Simulation summary

compound & space group & system & theory & remark & result & experiment \\
\hline
SnHg₄Se₄Te & R3m & - & r2SCAN meta-GGA & doubtful: it includes the strain energy of another functional's geometry & formation energy per atom -0.2 eV/atom & - \\
intermetallic CoAgCu & P3m1 & under +1.5% shear between [112̄0] and [0001] & PET-OMat-S (machine-learned potential) & - & strain-induced change in total energy 0.356 meV atom⁻¹; τ 0.551 GPa & - \\
GeHf₂O₆ & C222 & - & r2SCAN meta-GGA & - & calculated band gap 4.8 eV & - \\
LuSBr & Pmmn & - & rev-vdW-DF2 & - & average volume per atom 27 Å³ per atom & - \\
intermetallic RhCoAl₂ & P4/mmm & uniaxial [100] strain of -1.5% & MACE-MPA-0 (machine-learned potential) & - & strain-induced change in total energy 2.577 meV atom⁻¹; σ (uniaxial, tension positive) -4.328 GPa & - \\
CuLaNCl & R3m & - & DFT (PBE) & - & formation energy per atom -1.1 eV/atom & - \\
rock-salt PbSe & Fm-3m & - & DFT-LDA & - & Voigt–Reuss–Hill shear modulus 32.21 GPa; polycrystalline Young's modulus (Hill) 81.72 GPa; elastic modulus C11 152.7 GPa; elastic modulus C12 11.86 GPa; elastic modulus C44 17.90 GPa; polycrystalline Poisson's ratio ν (Hill average) 0.269 & shear modulus = 26.2 GPa (isotropic average of measured elastic constants), Young's modulus = 64.8 GPa, C11 = 123.7 GPa (300 K), C12 = 19.3 GPa (rock salt, 298 K), C44 = 16.42 GPa (rock salt, 195.8 K), Poisson's ratio = 0.27 (polycrystal) \\
ordered WSe₀.₂₅S₁.₇₅ & R3m & biaxially strained by +1% in the (0001) plane, cell otherwise fixed & HSE06@PBE & - & calculated band gap 1.4 eV & - \\